{"compound": "Ba₂YGaTe₅", "space_group": "Cmc2₁", "method": "the study of doping limits (r²SCAN+rVV10, against HSE06's band edges)", "n-type pinning energy below the CBM [eV]": -0.458, "p-type doping limit above the VBM [eV]": 0.05}
{"compound": "zinc tin antimonide", "space_group": "I-42d", "system": "(102) surface plane", "method": "r²SCAN+rVV10", "surface energy γ [J m⁻²]": 0.68}
{"compound": "K2ZrO3", "space_group": "Pnma", "method": "r²SCAN+rVV10", "ρ [g/cm³]": 3.44, "energy relative to the most stable decomposition products [meV/atom]": 24, "atomisation energy per atom [eV atom⁻¹]": 5.44, "lab value": "density 3.3 g/cm³ (single crystal, X-ray density, X-ray diffraction)"}
{"compound": "Zr3Ni3Sb4", "space_group": "I-43d", "method": "r2SCAN", "volume [Å³ per atom]": 18.8, "lab value": "volume 18.60 Å³/atom (295 K, diffraction)"}